Calculated properties

When tin disulfide [Fd-3m, no. 227] is calculated with GGA-PBEsol, the volume is 23.0 A^3/atom.
When CdZn3Se2Te2 [Cmm2, no. 35] is calculated with r²SCAN, the volume is 27.1 A^3/atom.
We ran GGA-PBEsol on Si2CGe [Cm] and found that its volume is 14.8 A^3/atom.
When MgZn3O4 [P3m1, no. 156] is calculated with PET-OMat-S+D3(BJ) (machine-learned potential), the volume is 12.1 A^3/atom.
We ran BLYP on KNaTa2O6 [R3] and found that its volume is 15.0 A^3/atom.
We ran PET-OMAD-S (machine-learned potential) on In2AsSb [P3m1] and found that its volume is 31.4 A^3/atom.
When RhCu2 [I4/mmm, no. 139] is calculated with GGA-PBEsol, the volume is 12.2 A^3/atom.
We ran MEAM (force field) on NiCu3 [Pmmm, no. 47] and found that its volume is 11.6 A^3/atom.
When ZrCuInBi [P4/nmm, no. 129] is calculated with GGA-PBE, the volume is 21.3 A^3/atom.
When MgSn2GeO4 [Pm] is calculated with rVV10, the volume is 17.5 A^3/atom.
We ran PET-OMAD-S (machine-learned potential) on SnGe3 [Fmm2, no. 42] and found that its volume is 27.1 A^3/atom.
We ran r²SCAN on Pb4CdSTe4 [R3m] and found that its volume is 31.7 A^3/atom.
We ran GGA-PBEsol on SnSiGe2 [P-4m2, no. 115] and found that its volume is 24.6 A^3/atom.
When alpha-tin monoxide is calculated with DFT-LDA, the volume is 16.7 A^3/atom. In experiments on SnO (P4/nmm), the volume is 17.48 Å³/atom (diffraction).
When W2MoS6 [Cm] is calculated with PET-OMat-S+D3(BJ) (machine-learned potential), the volume is 17.6 A^3/atom.
When IrCoSi2 [P21] is calculated with PET-OMat-S (machine-learned potential), the volume is 12.3 A^3/atom.